Simulation summary

When Sr₅EuYAl(BO₃)₆ (P1) is calculated with HSE06, the computed smallest direct band-gap energy E_g,dir is 3.24 eV.

We ran HSE06 on Al2O3 (Pm) and found that its computed smallest direct band-gap energy E_g,dir is 4.72 eV. In experiments on Al2O3 (α, R-3c), the band gap is 8.8 eV (300 K).

When Rb₃GdSc₂O₆ (C2/m) is calculated with HSE06, the computed smallest direct band-gap energy E_g,dir is 4.78 eV, the computed band gap in the presence of spin-orbit coupling is 4.71 eV, the calculated density is 5.30 g/cm³ and the energy above the convex hull of competing phases is 30 meV/atom.

We ran HSE06 on Hf₂Ta₂Ni₄ZnSn₃ (P-42m) and found that its computed smallest direct band-gap energy E_g,dir is 0.44 eV and its computed band gap in the presence of spin-orbit coupling is 0.32 eV.

We ran HSE06 on KSi (potassium silicide) (P-43n) and found that its computed smallest direct band-gap energy E_g,dir is 1.82 eV, its calculated density is 1.78 g/cm³ and its energy above the convex hull of competing phases is -57 meV/atom.

When Zn₂Ti₃O₈ (P6₃mc) is calculated with HSE06, the computed smallest direct band-gap energy E_g,dir is 4.12 eV.

When Na₃(OH)Te (R3m) is calculated with HSE06, the computed smallest direct band-gap energy E_g,dir is 3.20 eV.

When Sr9Ge2S8 (P2) is calculated with HSE06, the computed smallest direct band-gap energy E_g,dir is 1.68 eV and the computed band gap in the presence of spin-orbit coupling is 1.68 eV.

When CuTaSe2 (Pnnm) is calculated with HSE06, the computed smallest direct band-gap energy E_g,dir is 0.86 eV and the computed band gap in the presence of spin-orbit coupling is 0.23 eV.

We ran HSE06 on Zr₂GeO₆ (C2/c) and found that its computed smallest direct band-gap energy E_g,dir is 5.66 eV.

We ran r2SCANh on KZr₂N₃ (I4/mmm) and found that its computed smallest direct band-gap energy E_g,dir is 2.20 eV, its computed band gap in the presence of spin-orbit coupling is 2.16 eV, its calculated density is 4.65 g/cm³ and its energy above the convex hull of competing phases is -116 meV/atom.

We ran HSE06 on La3ScO6 (R-3) and found that its computed smallest direct band-gap energy E_g,dir is 5.63 eV and its calculated density is 5.64 g/cm³.

We ran HSE06 on CuPt-ordered In₀.₅Ga₀.₅As and found that its computed smallest direct band-gap energy E_g,dir is 0.49 eV and its computed band gap in the presence of spin-orbit coupling is 0.36 eV. Experiment gives In0.5Ga0.5As (alloy, F-43m) a band gap of 0.72 eV (polycrystal, 300 K, direct, n = 5e16 to 2.5e18 cm-3, photoconductivity) and a band gap of 0.81 eV.

We ran HSE06 on GeO(SeO4) (C2/c) and found that its computed smallest direct band-gap energy E_g,dir is 4.08 eV.

We ran HSE06 on Na₃Lu₄YAg₂O₁₀ (P-3m1) and found that its computed smallest direct band-gap energy E_g,dir is 4.42 eV.

When ZnGa₂GeAs₄ (I-42m) is calculated with HSE06, the computed smallest direct band-gap energy E_g,dir is 1.12 eV and the calculated density is 5.24 g/cm³.

When Cu₂SiS₃ (P4₂/mnm) is calculated with HSE06, the computed smallest direct band-gap energy E_g,dir is 2.91 eV. Experiment gives Cu2SiS3 (Cc) a band gap of 2.56 eV (powder).

When Cs3LuH6 (I4/m) is calculated with HSE06, the computed smallest direct band-gap energy E_g,dir is 3.82 eV, the computed band gap in the presence of spin-orbit coupling is 3.74 eV, the calculated density is 3.99 g/cm³ and the energy above the convex hull of competing phases is 45 meV/atom.

When Cs₃LiAg₂TeS₂ (P2₁/m) is calculated with HSE06+D3, the computed smallest direct band-gap energy E_g,dir is 2.11 eV, the computed band gap in the presence of spin-orbit coupling is 2.00 eV, the calculated density is 5.45 g/cm³ and the energy above the convex hull of competing phases is 20 meV/atom.

We ran HSE06 on AlRhBr2Cl4 (C2/c) and found that its computed smallest direct band-gap energy E_g,dir is 3.29 eV and its computed band gap in the presence of spin-orbit coupling is 3.16 eV.

We ran HSE06 on rock-salt zinc oxide (Fm-3m) and found that its computed smallest direct band-gap energy E_g,dir is 3.92 eV, its calculated density is 6.92 g/cm³ and its energy above the convex hull of competing phases is 132 meV/atom. Experimentally, it has a density of 6.91 g/cm³ (rock salt). Experimentally, ZnO (P63mc) has a band gap of 3.4 eV (0 K).

We ran r2SCANh on KLiMnAs₂O₆ (P2₁) and found that its computed smallest direct band-gap energy E_g,dir is 4.23 eV, its computed band gap in the presence of spin-orbit coupling is 4.18 eV, its calculated density is 3.27 g/cm³ and its energy above the convex hull of competing phases is 49 meV/atom.

We ran HSE06 on GeSb₂Te₄ (GST124) (R3m) and found that its computed smallest direct band-gap energy E_g,dir is 0.43 eV and its computed band gap in the presence of spin-orbit coupling is 0.00 eV.

When Rb₄SiO₄ (rubidium orthosilicate) (I-4) (no spin) is calculated with r²SCAN, the computed smallest direct band-gap energy E_g,dir is 2.94 eV.